Computed values

Calculations on orthorhombic YScSi3 [Pmma, no. 51] with r2SCAN meta-GGA yield a volume of 18.9 Å³ per atom. With r²SCAN+U, we obtain for CoCrVO7 [P1] a volume of 13.2 Å³ per atom. With r²SCAN+rVV10, we obtain for triclinic Tl2SnTe2 [P1, no. 1] a volume of 33.5 Å³ per atom. With r2SCAN meta-GGA, we obtain for cubic Ni3CoO4 [Pm-3m, no. 221] a volume of 9.2 Å³ per atom. Calculations on NaBSe2 [C2/m] with r2SCAN meta-GGA yield a volume of 26.6 Å³ per atom. Calculations on orthorhombic manganese tetrafluoride [Fdd2, no. 43] with r²SCAN+rVV10 yield a volume of 12.3 Å³ per atom. Calculations on rhombohedral KLi6WO6 [R-3m, no. 166] with r2SCAN meta-GGA yield a volume of 9.8 Å³ per atom. Calculations on K2PdC2 [P-3m1] with r²SCAN+rVV10 yield a volume of 23.3 Å³ per atom. Calculations on Tl2CdGeSe4 [I-42m] with HSEsol yield a volume of 26.5 Å³ per atom. Calculations on orthorhombic Ca2Ni2CuSi4 [Cmcm, no. 63] with r2SCAN meta-GGA yield a volume of 15.9 Å³ per atom. With r²SCAN+U+rVV10, we obtain for LiFePO4 [Cmcm] a volume of 10.0 Å³ per atom. When LiFePO4 (Pnma) is measured, the volume is 10.41 Å³/atom (diffraction). With r2SCAN meta-GGA, we obtain for rhombohedral Mg3SeO6 [R-3, no. 148] a volume of 10.2 Å³ per atom.